| crystal | symmetry | expt. | method | result |
|---|---|---|---|---|
| V6ZnIn | P4/mmm | - | r2SCAN meta-GGA | net magnetization 0.00 Bohr magnetons per atom |
| Zr(HPO4)F2 | P2 | - | r2SCAN meta-GGA | crystallographic density D_x 3.50 g/cm³; formation energy ΔE_cp relative to the most competing phases 49 meV atom⁻¹; cohesive energy 5.57 eV per atom |
| cuprite Cu2O | - | - | r2SCAN meta-GGA | net magnetization 0.00 Bohr magnetons per atom |
| In2Se3 | Cc | In2Se3 (R-3m): volume = 27.85 Å³/atom (diffraction) | r2SCAN+rVV10 | atomic volume 29.1 Å3/atom |
| Ni2CuC2 | P-3m1 | - | r2SCAN meta-GGA | atomic volume 9.2 Å3/atom |
| Al3Si4Sb3 | Pca2_1 | - | r2SCAN+rVV10 | calculated band gap E_g 0.61 eV |
| NaFe4N4 | P1 | - | r2SCAN meta-GGA | atomic volume 11.4 Å3/atom |
| YRhGaSb3 | Cmce | - | r2SCAN+rVV10 | crystallographic density D_x 7.50 g/cm³; formation energy ΔE_cp relative to the most competing phases 198 meV atom⁻¹; cohesive energy 4.17 eV per atom; DOS at the Fermi level 0.40 per eV per atom |
| Be2CON2 | P6_3cm | - | PET-MAD, harmonic, on a structure that the potential relaxed and DFT didn't | wavenumber of the lowest-lying q = 0 optical phonon computed with an ML potential (negative for an unstable mode) 95 cm-1; highest Γ-point phonon frequency without LO-TO splitting (machine-learning potential) 1591 cm-1; lowest cell-doubling zone-boundary phonon frequency (MLIP, imaginary modes shown as negative) 72 cm-1; MLIP minimum phonon frequency ω_min (negative if imaginary, otherwise 0) 0 cm-1; highest phonon wavenumber calculated with a machine-learning force field 1622 cm-1; average vibrational frequency calculated with a machine-learned force field 732 cm-1 |
| Al2VO4 | R-3m | - | r2SCAN meta-GGA | formation enthalpy -2.84 eV per atom |
| Na2Pb | Cmcm | - | r2SCAN meta-GGA | net magnetization 0.00 Bohr magnetons per atom |
| Co6Ag3C | Fmmm | - | r2SCAN meta-GGA | compression modulus 147 GPa |